Computed values

We ran MACE-MPA-0 (machine-learned potential) on RhRuMnGe (F-43m, #216) (remark: without LO-TO splitting) and found that its maximum zone-center phonon frequency (no LO-TO splitting) is 232 1/cm.

When Nb2Ta3V2C7 (R3m, #160) is calculated with PET-OMAD-S (machine-learned potential) (remark: without LO-TO splitting), the maximum zone-center phonon frequency (no LO-TO splitting) is 693 1/cm.

When Ga4Au3PdBa2 (P-4m2, #115) is calculated with PET-OMat-S (machine-learned potential) (remark: without LO-TO splitting), the maximum zone-center phonon frequency (no LO-TO splitting) is 167 1/cm.

We ran SevenNet-0 (machine-learned potential) on AlZn3ScO6 (R3m, #160) (remark: without LO-TO splitting) and found that its maximum zone-center phonon frequency (no LO-TO splitting) is 656 1/cm.

When Ni4LaCaAs4 (P4/mmm, #123) is calculated with SevenNet-0 (machine-learned potential) (remark: without LO-TO splitting), the maximum zone-center phonon frequency (no LO-TO splitting) is 228 1/cm.

We ran rigid-ion Morse (force field) on lithium niobate-type magnesium titanate (remark: without LO-TO splitting) and found that its maximum zone-center phonon frequency (no LO-TO splitting) is 822 1/cm. Experimentally, MgTiO3 (R-3) has a highest zone-centre phonon of 714 cm⁻¹ (powder, 293 K, Raman spectroscopy).

When Mo2Hf5 (I4/mmm, #139) is calculated with SevenNet-l3i5 (machine-learned potential) (remark: without LO-TO splitting), the maximum zone-center phonon frequency (no LO-TO splitting) is 197 1/cm.

We ran r²SCAN on Y6Mg2N (Fm-3m, #225) (remark: without LO-TO splitting) and found that its maximum zone-center phonon frequency (no LO-TO splitting) is 326 1/cm.

We ran SG4 on HgNiC6N6 (Fm-3m, #225) (remark: without LO-TO splitting) and found that its maximum zone-center phonon frequency (no LO-TO splitting) is 2284 1/cm.

When nickeline (NiAs) (P63/mmc) (+0.75% biaxial strain in the (0001) plane) is calculated with LDA (remark: without LO-TO splitting), the maximum zone-center phonon frequency (no LO-TO splitting) is 302 1/cm.

When Hf2NbTe6 (C2/m) is calculated with rVV10 (remark: without LO-TO splitting), the maximum zone-center phonon frequency (no LO-TO splitting) is 204 1/cm.

We ran r²SCAN on PtS (P42/mmc) (+1.5% biaxial strain in the (001) plane, other dimensions held) (remark: without LO-TO splitting) and found that its maximum zone-center phonon frequency (no LO-TO splitting) is 456 1/cm.

We ran MACE-MPA-0 (machine-learned potential) on Ti3TaC3 (Cmcm) (remark: without LO-TO splitting) and found that its maximum zone-center phonon frequency (no LO-TO splitting) is 661 1/cm.

We ran r²SCAN on Mg2Hf2C (R-3m, #166) (remark: without LO-TO splitting) and found that its maximum zone-center phonon frequency (no LO-TO splitting) is 602 1/cm.

When Al5CuNi2 (Imm2, #44) is calculated with SevenNet-l3i5 (machine-learned potential) (remark: without LO-TO splitting), the maximum zone-center phonon frequency (no LO-TO splitting) is 391 1/cm.

We ran SevenNet-0 (machine-learned potential) on Hf3SnO2 (C2/m) (remark: without LO-TO splitting) and found that its maximum zone-center phonon frequency (no LO-TO splitting) is 529 1/cm.

We ran PET-OMat-S (machine-learned potential) on TaSbO5 (Pmc21, #26) (remark: doubtful; without LO-TO splitting) and found that its maximum zone-center phonon frequency (no LO-TO splitting) is 959 1/cm.

We ran SevenNet-l3i5 (machine-learned potential) on PdY8 (P-62m, #189) (remark: without LO-TO splitting) and found that its maximum zone-center phonon frequency (no LO-TO splitting) is 126 1/cm.

When a free-standing 2D crystal of Sn2SSe is calculated with PET-OMat-S (machine-learned potential) (remark: without LO-TO splitting), the maximum zone-center phonon frequency (no LO-TO splitting) is 266 1/cm.

We ran GGA-PBEsol on BiLuO4 (I41/amd, #141) (remark: without LO-TO splitting) and found that its maximum zone-center phonon frequency (no LO-TO splitting) is 679 1/cm.

We ran MACE-MPA-0 (machine-learned potential) on AlLa3Mg2O8 (Amm2, #38) (remark: without LO-TO splitting) and found that its maximum zone-center phonon frequency (no LO-TO splitting) is 702 1/cm.

We ran GGA-PBEsol on cubic sodium selenoantimonate (under an applied pressure of 3 GPa) (remark: without LO-TO splitting) and found that its maximum zone-center phonon frequency (no LO-TO splitting) is 257 1/cm.

We ran AM05 on CsClF6 (R-3m, #166) (remark: without LO-TO splitting) and found that its maximum zone-center phonon frequency (no LO-TO splitting) is 619 1/cm.

When Ru4W (I4/m, #87) is calculated with GGA-PBEsol (remark: without LO-TO splitting), the maximum zone-center phonon frequency (no LO-TO splitting) is 212 1/cm.